Calculated properties

[DFT-r2SCAN] rhombohedral Cs4SSe (R-3m, #166) (remark: doubtful): hole mass (harmonic mean over directions) = 2.272 m_e
[DFT-PBEsol] monoclinic scandium zinc tin nitride Sc2ZnSnN4 (Pm, #6): elastic Debye temperature = 431.1 K
[DFT-r2SCAN] RbCsSc2S4 (P-6m2): volume = 25.1 Å³/atom
[DFT (LDA)] TaMo5 (Cmmm): volume = 15.4 Å³/atom
[DFT-HSE06] Hf3TiIr4 (Imm2), -1.5% biaxial strain in the (100) plane: volume = 16.3 Å³/atom
[r2SCAN+SOC] tetragonal intermetallic PdCu4 (I4/m, #87), +0.75% uniaxial strain along [001]: density of states within about 0.2 eV of the Fermi level = 0.308 states/eV per atom, energy relative to the unstrained cell = 0.167 meV/atom, uniaxial stress, positive in tension = 0.585 GPa
[HSE12s] orthorhombic intermetallic V2AlZn5 (C222, #21): computed band gap = 0.00 eV
[r2SCAN+D3(BJ)-ATM] CsKLi2ZrSe4 (P2): computed band gap = 2.87 eV
[LAK] WC-type NbN (P-6m2), +2.4% shear strain between [11-20] and [0001]: density of states within about 0.2 eV of the Fermi level = 0.064 states/eV per atom, energy relative to the unstrained cell = 4.235 meV/atom, shear stress = 5.077 GPa
[DFT-HSE06] trigonal barium zinc fluoride Ba2ZnF6 (P-3m1, #164), +0.75% uniaxial strain along [0001]: computed band gap = 8.29 eV
[r2SCAN0] rhombohedral GeSb2S2Te2 (R3m, #160): computed smallest direct gap = 0.445 eV
[mBJ] Pb2AlTaO6 (Fm-3m), at 1.5 GPa: computed smallest direct gap = 3.811 eV
[N12] rhombohedral Pb3Sn2S3Se2 (R3m, #160), at 2 GPa: volume = 25.5 Å³/atom
[DFT-r2SCAN] monoclinic yttrium scandium indium nitride YScIn2N4 (C2/m, #12): lattice constant a = 10.77 Å, lattice constant b = 3.336 Å, lattice constant c = 5.799 Å, density = 6.798 g/cm³, mean distance to the nearest neighbour = 2.303 Å, β of the conventional cell = 100.2 °
[DFT-HSE06] orthorhombic tin zinc telluride SnZn4Te5 (Imm2, #44): computed band gap = 1.44 eV
[GFN1-xTB (tight binding)] orthorhombic B3AlP3As (Amm2, #38), at 3 GPa: lowest optical phonon at the zone centre (negative if imaginary) = -78.66 cm⁻¹
[DFT-r2SCAN] Ag2HgGeSe3Te (Cm), at 1 GPa: volume = 27.2 Å³/atom
[PET-OMat-S (machine-learned potential)] orthorhombic zirconium cobalt germanide Zr3Co4Ge4 (Immm, #71), -0.8% biaxial strain in the (001) plane: lowest optical phonon at the zone centre (negative if imaginary) = 63.86 cm⁻¹
[DFT-r2SCAN] tetragonal intermetallic BaCo2Sn2 (I4/mmm, #139), on the lattice of BaIr2Sn2: net magnetic moment = 0.61 μB/atom
[PBEsol+SOC] CoNi (R-3m): net magnetic moment = 1.14 μB/atom; vs measured: CoNi (alloy, Fm-3m): saturation moment per atom 1.235 μB (magnetic induction)
[DFT-r2SCAN] tetragonal intermetallic Mg2Pt (I4/mcm, #140): resistivity from phonons at 300 K (in the basal plane) = 8.456 μΩ cm, resistivity from phonons at 300 K (along c) = 14.83 μΩ cm, electron-phonon coupling constant λ = 0.191, electrons' mean free path at 300 K = 18.83 nm
[PET-OMat-S (machine-learned potential)] cubic intermetallic V3W (Fm-3m, #225): lowest optical phonon at the zone centre (negative if imaginary) = 181.6 cm⁻¹
[DFT-r2SCAN] tetragonal intermetallic IrRh2Zn (I4/mmm, #139): lattice constant a = 3.810 Å, lattice constant c = 7.546 Å, density = 14.05 g/cm³, mean distance to the nearest neighbour = 2.681 Å
[optPBE-vdW] orthorhombic AlB2N3 (Imm2, #44), -1.5% uniaxial strain along [010]: volume = 7.3 Å³/atom
[DFT (LDA)] cubic intermetallic InZrCu4 (F-43m, #216): computed band gap = 0.00 eV
[DFT-r2SCAN] HfPdCuGa2 (I-4m2): computed band gap = 0.00 eV
[vdW-DF2] orthorhombic intermetallic Ti3Fe (Immm, #71): formation energy = -0.21 eV/atom
[DFT-PBEsol] triclinic TeSe3O (P1, #1), +2% biaxial strain in the (010) plane, other dimensions held (remark: without LO-TO splitting): highest zone-center phonon frequency = 563 cm-1
[PET-OMat-S (machine-learned potential)] rhombohedral CsLuSTe (R3m, #160): bulk modulus = 34 GPa
[WC] orthorhombic intermetallic Ti5Ir (Cmmm, #65): density of states within about 0.2 eV of the Fermi level = 1.689 states/eV per atom
[PET-OMAD-S (machine-learned potential)] rhombohedral Al7As2Sb5 (R3m, #160), -2% uniaxial strain along [11-20] (remark: without LO-TO splitting): highest zone-center phonon frequency = 352 cm-1
[DFT (LDA)] tetragonal francium cesium hydride Fr2CsH3 (I4/mmm, #139): mean electron effective mass = 0.38 m_e